DFT results

## LaErPt4 (F-43m)
PBEsol results
remark: 4f moments left out
magnetic moment: 0.00 μB/atom

## C2GeTa3 (P6_3/mmc)
r2SCAN results
formation energy: -0.55 eV/atom

## Li6Cu4Be5HfSn4S20 (I-4)
r2SCANh results
magnetic moment: 0.00 μB/atom

## Au3AlO2 (R-3m)
r2SCAN results
volume: 13.3 Å³/atom

## Zr5Pb2B8 (zirconium lead boride) (P-6m2)
r2SCAN results
formation energy: -0.85 eV/atom

## Ni4Cu2Be3Si3 (nickel copper beryllium silicide) (I4/mmm)
r2SCAN results
shear modulus: 71 GPa
Young's modulus: 190 GPa

## scheelite O4ScV(001) surface
r2SCAN+rVV10 results
semilocal ionisation energy: 8.05 eV
semilocal electron affinity: 5.29 eV

## BaCaMgO8Si2Sr (P3m1)
r2SCAN results
formation energy: -3.26 eV/atom

## Ba5BiO7 (C2/m)
r2SCAN+rVV10 results
theoretical least direct gap: 1.06 eV

## InBr (Cmcm)
r2SCAN+rVV10 results
magnetic moment: 0.00 μB/atom

## Mg3As2 (magnesium arsenide) (I-42d)
r2SCAN+rVV10 results
volume: 23.6 Å³/atom
experiment: Mg3As2 (Pn-3m): volume 22.70 Å³/atom (diffraction)

## SrAg24Ni7F48 (P-1)
r2SCAN+U results
density: 6.07 g/cm³
energy above competing phases: 26 meV/atom